Calculated properties

According to GFN1-xTB (tight binding), Ge<sub>6</sub>SiC in P3m1 has a volume per atom of 21.2 Å³/atom.
At the GLLB-SC level, o-HfO<sub>2</sub> in Pca2<sub>1</sub> shows a calculated bandgap of 7.50 eV. When HfO2 (amorphous) is measured, the band gap is 5.7 eV (electron energy loss spectroscopy).
At the r2SCAN+rVV10 level, Ti<sub>2</sub>NiGa in P4/mmm shows a mean density of states in a window of roughly ±0.2 eV centred on E<sub>F</sub> of 0.922 states/eV per atom and an average electron speed at the Fermi level of 2.634 10⁵ m/s.
At the DFT-PBEsol level, InGaAlN3 in P63mc shows a bulk modulus B of 169 GPa.
At the DSH level, BaMgAsF in P4/nmm shows a calculated bandgap of 2.66 eV.
At the DFT-HSE06 level, cubic MnZrF<sub>6</sub> (-0.5% equibiaxial strain in (001)) shows a maximum local spin moment of 4.474 μB, an energy difference ΔE with respect to the unstrained lattice of 0.515 meV per atom and an average of the two in-plane principal stresses (tension taken as positive) of -0.952 GPa.
According to DFT-PBEsol, ZrMoN in P4/nmm (+0.5% uniaxial strain along [110]) has a volume per atom of 13.2 Å³/atom.
At the DFT-HSE06 level, CsTaN<sub>2</sub> in Fd-3m (constrained to the CsVN<sub>2</sub> lattice) (remark: without LO-TO splitting) shows a maximum zone-center phonon frequency (no LO-TO splitting) of 1494 cm⁻¹.
According to HISS, AuLi3 in Pm-3m has a mean density of states in a window of roughly ±0.2 eV centred on E<sub>F</sub> of 0.280 states/eV per atom.
At the DFT-PBEsol level, Sr<sub>3</sub>Ag<sub>2</sub>PdZn<sub>3</sub>Ga<sub>3</sub> in Cm (remark: doubtful: it relaxed to a cell whose proportions differ from the given one's by over 8%) shows a volume per atom of 22.9 Å³/atom.
At the DFT-r2SCAN level, CaAgGaAl2 in I4mm shows a mean density of states in a window of roughly ±0.2 eV centred on E<sub>F</sub> of 0.319 states/eV per atom, a directionally averaged bare plasma frequency of 5.285 eV, an intraband plasma frequency ω<sub>p</sub> (E ∥ ab) of 5.375 eV, an intraband plasma frequency ω<sub>p</sub> (E ∥ c) of 5.099 eV, an orientation-averaged ρλ product of 15.04 10⁻¹⁶ Ω m² and an in-plane ρλ product of 15.20 10⁻¹⁶ Ω m².
According to DFT-PBEsol, ordered Mg<sub>0.4</sub>Hg<sub>0.6</sub>Se<sub>0.2</sub>Te<sub>0.8</sub> in R3m (constrained to the Mg<sub>2</sub>Hg<sub>3</sub>STe<sub>4</sub> lattice) has a lowest optical phonon frequency at Γ (imaginary shown as negative) of 14.08 cm⁻¹.
At the DFT (LDA) level, CdSn<sub>3</sub>Se<sub>4</sub> in P4/mmm shows a mean density of states in a window of roughly ±0.2 eV centred on E<sub>F</sub> of 0.126 states/eV per atom.
According to DFT-r2SCAN, NaAlS2 in C2 has a calculated direct gap E<sub>g</sub>,dir of 3.977 eV.
According to SCAN, ZrMoC in P31m (remark: doubtful: it includes the strain energy of another functional's geometry) has an E<sub>f</sub> of -0.46 eV per atom.
At the WC level, NaLiSrBr4 in Cm (at 3 GPa) shows a volume per atom of 26.1 Å³/atom.
According to DFT-r2SCAN, Ge<sub>3</sub>PbC<sub>4</sub> in Pm has a volume per atom of 15.3 Å³/atom.
At the r2SCAN-L level, ZrRuRhGa in F-43m shows an E<sub>f</sub> of -0.77 eV per atom.
At the DFT (LDA) level, zinc-blende InSb in F-43m shows a volume per atom of 33.8 Å³/atom. When it is measured, the volume is 34.12 Å³/atom (diffraction).
According to r2SCAN+rVV10, Ni2CuAl in P4/mmm has an E<sub>f</sub> of -0.38 eV per atom. When Ni2CuAl (alloy, Pm-3m) is measured, the formation enthalpy is -155.6 kJ/mol (high-temperature direct reaction calorimetry).
According to DSH, TlPbGaF<sub>6</sub> in P3 has a calculated bandgap of 7.33 eV.
At the DFT-HSE06 level, ZrRuIr<sub>6</sub> in P4/mmm shows an E<sub>f</sub> of -0.39 eV per atom.
According to DFT (LDA), beta-KrF2 in P42/mnm has a volume per atom of 17.4 Å³/atom.
At the DFT-PBEsol level, pyrochlore Ca<sub>2</sub>Ta<sub>2</sub>O<sub>7</sub> (ε_[111] = -4.5%, uniaxial) shows an energy difference ΔE with respect to the unstrained lattice of 22.58 meV per atom and a uniaxial tensile stress (negative in compression) of -12.43 GPa.
According to optB86b-vdW, Cu2ZnGeSe2Te2 in Fmm2 (remark: doubtful: it includes the strain energy of another functional's geometry) has an E<sub>f</sub> of -0.21 eV per atom.
According to DFT-HSE06, SrLa2PbO6 in R-3 has a calculated direct gap E<sub>g</sub>,dir of 4.447 eV.
At the DFT-PBEsol level, AuInSn<sub>2</sub> in P4mm shows a lowest optical phonon frequency at Γ (imaginary shown as negative) of 27.95 cm⁻¹.
At the DFT-r2SCAN level, BaIn<sub>2</sub>S<sub>2</sub>Se<sub>2</sub> in Cccm shows a hole effective mass m<sub>h</sub>* harmonically averaged over directions of 0.725 mₑ.
According to DFT-HSE06, PtAgCu6 in P4/mmm has a volume per atom of 13.1 Å³/atom.
At the DFT-r2SCAN level, KNa<sub>2</sub>LaI<sub>6</sub> in R3 (+1.5% (0001) biaxial strain, out-of-plane dimension fixed) shows an energy difference ΔE with respect to the unstrained lattice of 1.679 meV per atom and an average of the two in-plane principal stresses (tension taken as positive) of 0.398 GPa.
According to DFT-PBEsol, CaO in P63/mmc (remark: without LO-TO splitting) has a maximum zone-center phonon frequency (no LO-TO splitting) of 381 cm⁻¹. Experimentally, CaO (Fm-3m) has a highest zone-centre phonon of 295 cm⁻¹ (infrared dielectric response).
At the DFT-HSE06 level, Zr<sub>3</sub>Ti<sub>3</sub>Ge<sub>2</sub>P in P-62m shows a volume per atom of 17.3 Å³/atom.